Compound & Space group & Case & Theory & Remark & Result & measured \\
\hline
Sc$_{2}$MnVO$_{6}$ & R3 & - & MACE-MPA-0 (machine-learned potential) & without LO-TO splitting & highest optical phonon frequency at Γ 593 1/cm & - \\
Ta$_{8}$Ru$_{3}$Cu & P4/mmm & - & PBEsol & - & lowest ω$_{opt}$(Γ) (< 0 if imaginary) 45.14 1/cm & - \\
monoclinic barium bismuth oxide & C2/m & under uniaxial strain of +1.5% in the [001] direction & PBEsol & - & V/N 17 Å^3/atom & unstrained BaBiO3 (C2/m): volume 16.42 Å³/atom (diffraction) \\
NiSi$_{2}$P$_{3}$ & Cm & - & PBEsol+DMFT & - & computed bandgap energy 0.0 eV & - \\